Calculated properties

At the r2SCAN level, tetragonal intermetallic CsRbHg₂Bi₂ (P4mm) shows a volume of 39.2 A^3/atom.
At the PBEsol level, orthorhombic tridymite (silicon(IV) oxide) (C222₁) (uniaxial strain ε = +1.6% along [100]) shows a volume of 15.6 A^3/atom. Experiment gives unstrained SiO2 (C2221) a volume of 15.08 Å³/atom (diffraction).
At the PBEsol level, BaTl2Te4 (P4/nbm) shows a volume of 36.5 A^3/atom.
At the LDA level, cubic Cs₂PtCl₆ (cesium hexachloroplatinate(IV)) (Fm3̄m) shows a volume of 26.7 A^3/atom. In experiments on it, the volume is 29.41 Å³/atom (diffraction).
At the HSE06 level, orthorhombic Pd₂B (palladium boride) (Pnnm) (uniaxial strain ε = +2% along [001]) shows a volume of 12.6 A^3/atom. Measurements on unstrained Pd2B (Pnnm) find a volume of 12.47 Å³/atom (diffraction).
At the HSE06 level, cubic Sr₂LaNbO₆ (strontium lanthanum niobium oxide) (Fm3̄m) shows a volume of 15.8 A^3/atom.
At the PBEsol level, trigonal BeZn₅O₆ (beryllium zinc oxide) (P31m) shows a volume of 10.8 A^3/atom.
According to SOGGA, orthorhombic Ta₂NiIrPt₂Zn₂ (C222) has a volume of 14.3 A^3/atom.
According to BEEF-vdW, rhombohedral ZrSe₂ (zirconium(IV) selenide) (R3̄m) has a volume of 28.5 A^3/atom.
At the r²SCAN+rVV10 level, AuAlS2 (P2/c) shows a volume of 18.6 A^3/atom.
According to r2SCAN, Lu2Si2O7 (C2/m) has a volume of 12.5 A^3/atom. Measurements on it find a volume of 12.51 Å³/atom (293 K, diffraction).
At the CHGNet 0.3.0 (machine-learned potential) level, monoclinic Al₂In₂PAs₃ (C2/m) ((001) biaxial strain, ε = +3.6%) shows a volume of 22.1 A^3/atom.
According to PET-OMAD-S (machine-learned potential), orthorhombic Hf₂ZrTaSi₂ (hafnium zirconium tantalum silicide) (Fmm2) has a volume of 17.7 A^3/atom.
According to PBEsol, orthorhombic silver aluminium oxide (uniaxial strain ε = +3% along [001]) has a volume of 12.6 A^3/atom. Measurements on unstrained AgAlO2 (Pna21) find a volume of 12.73 Å³/atom (diffraction).
At the PBEsol level, cubic intermetallic Ba₃La (Pm3̄m) shows a volume of 48.0 A^3/atom.
According to r2SCAN, A15-type V₃Ge has a volume of 13.3 A^3/atom. As measured, V3Ge (Pm-3n) has a volume of 13.55 Å³/atom (diffraction).
At the PET-OMAD-S+D3(BJ) (machine-learned potential) level, Al2B3N5 (Imm2) (-1% biaxial strain in the (001) plane) shows a volume of 7.4 A^3/atom.
At the r2SCAN level, Pb4SSe2Te (R3m) (at 4 GPa) shows a volume of 28.0 A^3/atom.
At the PBEsol level, CuBiS2 (Pnma) (-2.4% uniaxial strain along [001]) shows a volume of 21.1 A^3/atom. Measurements on unstrained CuBiS2 (Pnma) find a volume of 21.81 Å³/atom (diffraction).
According to GAM, orthorhombic TiW₂C₂ (titanium tungsten carbide) (Immm) has a volume of 11.5 A^3/atom.
According to HSEsol, tetragonal HfNi₂Si₂ (hafnium nickel silicide) (I4/mmm) (under an applied pressure of 20 GPa) has a volume of 12.0 A^3/atom.
According to rVV10, Pb2TeBr2 (R-3m) has a volume of 35.6 A^3/atom.
According to HSE03, B2 CoAl (Pm-3m) (+3% biaxial strain in the (111) plane) has a volume of 11.7 A^3/atom.
According to MACE-MPA-0 (machine-learned potential), HfNbCGa (P63mc) has a volume of 15.6 A^3/atom.
According to PET-OMAD-S (machine-learned potential), MnP-type NiSi (Pnma) (-1% uniaxial strain along [001]) has a volume of 11.8 A^3/atom. Measurements on unstrained NiSi (Pnma) find a volume of 12.10 Å³/atom (diffraction).
At the PBEsol level, rhombohedral intermetallic Pb₅Sn₃ (R3m) shows a volume of 38.9 A^3/atom.
According to r²SCAN+rVV10, orthorhombic Nb₂PdSi₂ (niobium palladium silicide) (Immm) (uniaxial strain ε = -1.5% along [100]) has a volume of 15.0 A^3/atom.
At the PET-OMat-S (machine-learned potential) level, tetragonal Lu₂MoO₆ (lutetium molybdenum oxide) (I4̄2m) shows a volume of 13.5 A^3/atom.
At the HSE06 level, tetragonal intermetallic Pt₃Pd (I4/mmm) ((001) biaxial strain, ε = +1.5%) shows a volume of 15.1 A^3/atom.
At the rev-vdW-DF2 level, rhombohedral intermetallic Ti₃Mo₃IrAl (R3) shows a volume of 15.5 A^3/atom.
At the r²SCAN+rVV10 level, rhombohedral BiSb₃STe₅ (R3m) shows a volume of 31.6 A^3/atom.
At the MACE-MPA-0 (machine-learned potential) level, tetragonal BaRuP (barium ruthenium phosphide) (P4/nmm) shows a volume of 27.0 A^3/atom.